compound, space group, case, theory, remark, result, experimental value
cubic intermetallic MnSn4, No. 229, -, HSE06, -, elastic stiffness coefficient c44 26.89 GPa; maximum local spin moment 4.072 μ_B; Voigt-Reuss-Hill Poisson ratio ν_VRH 0.271; polycrystalline longitudinal elastic wave velocity vl 3.582 km/s; transverse acoustic velocity vT in polycrystalline form 2.008 km/s; Debye temperature from elastic constants 223.6 K, -
tetragonal LaBi2O4Br, No. 123, lattice parameters set to YBi2O4Br values, LDA, -, theoretical energy gap 1.03 eV, -
monoclinic Cd3PBrI2, No. 6, under uniaxial strain of -1.5% in the [010] direction, CHGNet 0.3.0 (machine-learned potential), -, volume 37.4 Å³/atom, -
orthorhombic ordered In0.2Al0.8Sb, No. 44, -, PBEsol0, -, "theoretical direct gap Eg,dir 2.234 eV", -
orthorhombic intermetallic W5Ag, No. 65, -, r²SCAN+D3(BJ)+SOC, -, volume 16.0 Å³/atom, -
LuTe, P-6m2, -, LDA, -, density of states N(E) averaged over approximately EF ± 0.2 eV 0.986 states/eV per atom; average Fermi velocity 3.778 10⁵ m/s, -
cubic chromium germanide (Cr3Ge), No. 223, ε_biax = -3% in the (001) plane, SG4, -, volume 11.2 Å³/atom, -
monoclinic ordered Sr0.25Ca0.75SbN, No. 8, -, PET-OMAD-S (machine-learned potential), -, volume 20.9 Å³/atom, -
tetragonal strontium calcium bismuth oxide (Sr3Ca2Bi2O2), No. 115, -, HSE12s, without LO-TO splitting, highest-frequency Γ mode without LO–TO splitting 415 1/cm, -
trigonal SbTeI, No. 156, -, rVV10, -, volume 37.2 Å³/atom, SbTeI (C2/m): volume 34.63 Å³/atom (diffraction)
mazorite (Ba3P2O8), -, -, DD-r²SCANH+SOC, -, theoretical energy gap 8.81 eV, -
HgBiAs, R3m, -, PET-OMat-S (machine-learned potential), doubtful: it relaxed to a cell whose proportions differ from the given one's by over 8%; without LO-TO splitting, highest-frequency Γ mode without LO–TO splitting 197 1/cm, -
PdSb2, Pnnm, +2.4% uniaxial strain along [010], r²SCAN, -, longest Sb bond length in the first coordination shell 2.883 Å; mean transverse normal strain -0.668 %, -
BaSrAu2Sn, C2, -, r²SCAN, -, density of states N(E) averaged over approximately EF ± 0.4 eV 0.328 states/eV per atom; highest zone-center phonon frequency of the computed cell 121.5 1/cm; energy relative to the composition-weighted average of Ba2Au2Sn and Sr2Au2Sn in their Immm forms 10.96 meV atom⁻¹, -
AgF2, P21/c, -, r²SCAN, without LO-TO splitting, highest-frequency Γ mode without LO–TO splitting 476 1/cm, -
Zn3Hg2Te5, R3m, on the lattice of Cd3Hg2Te5, r²SCAN, -, nearest-neighbor distance averaged over all atoms 2.787 Å; mean bond length between the Zn site and its 4 nearest neighbours 2.799 Å, -
rhombohedral lutetium aluminum nitride (Lu4Al3N7), No. 160, -, r²SCAN, -, orientationally averaged effective hole mass (harmonic average) 0.390 m_e; G_VRH 128.3 GPa; isotropic Young's modulus in the Voigt–Reuss–Hill (VRH) scheme 319.6 GPa; elastic stiffness coefficient c11 390.6 GPa; elastic stiffness coefficient c12 139.0 GPa, -
monoclinic intermetallic Ag4Sn, No. 12, -, r²SCAN, -, mean bond length between the Sn site and its 12 nearest neighbours 2.975 Å, -
tetragonal Cu2AlBSe4, No. 82, -, SevenNet-l3i5+D3(BJ) (machine-learned potential), -, heat of formation -0.34 eV per atom, -
Ti3VNiZn, Imm2, -, HSE06, doubtful: it relaxed to a cell whose proportions differ from the given one's by over 8%, volume 14.7 Å³/atom, -
rhombohedral intermetallic Pt2Co3, No. 166, lattice parameters set to Pt2Cu3 values, PBEsol, -, density of states N(E) averaged over approximately EF ± 0.2 eV 1.017 states/eV per atom; DOS spin polarization near EF -63.76 %; maximum local spin moment 1.918 μ_B, -
trigonal In5AlAs3Bi3, No. 156, -, r²SCAN, -, lattice parameter a 4.498 Å; unit cell dimension c 22.10 Å; crystallographic density Dx 6.228 g/cc; nearest-neighbor distance averaged over all atoms 2.674 Å; shortest In–neighbor distance in the first coordination shell 2.642 Å; longest In bond length in the first coordination shell 2.918 Å, -
orthorhombic strontium lanthanum silver selenide (SrLaAgSe3), No. 63, -, HSE06, -, "theoretical direct gap Eg,dir 2.576 eV", -
cubic calcium indium oxide (CaIn2O4), No. 227, "under biaxial strain of -3.6% in the (001) plane, other dimensions fixed", r²SCAN, -, lowest ω_opt(Γ) (< 0 if imaginary) 80.95 1/cm, -
orthorhombic ordered Cd0.75Zn0.25Te, No. 38, under uniaxial strain of -1.5% in the [100] direction, HSE06, without LO-TO splitting, highest-frequency Γ mode without LO–TO splitting 160 1/cm, -
LaPtGe2Sn, I4mm, -, rev-vdW-DF2, without LO-TO splitting, highest-frequency Γ mode without LO–TO splitting 218 1/cm, -
rock-salt BaO, Fm-3m, +1% biaxial strain in the (001) plane, rigid-ion Morse (force field), -, lowest ω_opt(Γ) (< 0 if imaginary) 254.3 1/cm, -
tetragonal intermetallic ZrNbMo, No. 107, -, MACE-MPA-0 (machine-learned potential), without LO-TO splitting, highest-frequency Γ mode without LO–TO splitting 201 1/cm, -
tetragonal scandium nitride (Sc4N3), No. 139, -, PBEsol, -, heat of formation -1.77 eV per atom, -
2H-TaSe2, P63/mmc, +1.12% shear strain between [1-100] and [0001], r²SCAN+D3(BJ), -, theoretical energy gap 0.00 eV, "unstrained TaSe2 (2H, P63/mmc): band gap 0 eV (a metal, no gap)"
tetragonal potassium barium tantalum oxide (K2BaTa2O7), No. 139, -, TPSSh, -, theoretical energy gap 3.01 eV, -
rhombohedral Cs2PbSe2O8, No. 166, -, r²SCAN, without LO-TO splitting, highest-frequency Γ mode without LO–TO splitting 911 1/cm, -